Computed values

| crystal | space group | case | theory | remark | volume per atom [Å3/atom] | experiment |
|---|---|---|---|---|---|---|
| HfTi3Si8 | C222 | - | PET-MAD-S 1.6 (machine-learned potential) | - | 14.5 | - |
| orthorhombic CuNiF4 | Cmmm, no. 65 | - | PBE | doubtful | 11.7 | - |
| Al2PAs | R3m | - | PBE+D3(BJ) | - | 21.5 | - |
| tetragonal HfZrC2 | P4/mmm, no. 123 | -3% axial strain in the [100] direction | PBE | - | 12.6 | - |
| orthorhombic PdSn4 | Ccce, no. 68 | -0.75% equibiaxial strain in (100) | PBE | - | 24.7 | unstrained PdSn4 (Ccce): volume 23.55 Å³/atom (diffraction) |
| MnFe2 | P-3m1 | -4.5% biaxial strain in the (0001) plane | MEAM (force field) | - | 11.4 | - |
| rhombohedral SnZr5N8 | R-3m, no. 166 | - | PBE | - | 13.8 | - |
| TaNbO4 | Pmn21 | - | SevenNet-0 (machine-learned potential) | - | 12.1 | - |
| tetragonal YCu4Al8 | I4/mmm, no. 139 | - | PET-MAD-S 1.6 (machine-learned potential) | - | 14.9 | - |
| rhombohedral In3AlO6 | R3, no. 146 | -1.6% equibiaxial strain in (0001) | PBE | - | 11.8 | - |
| trigonal Zn2PCl | P3m1, no. 156 | -2.4% equibiaxial strain in (0001) | MACE-MPA-0+D3(BJ) (machine-learned potential) | - | 21.5 | - |
| rhombohedral CuSbOSe | R3m, no. 160 | - | SevenNet-l3i5 (machine-learned potential) | - | 18.8 | - |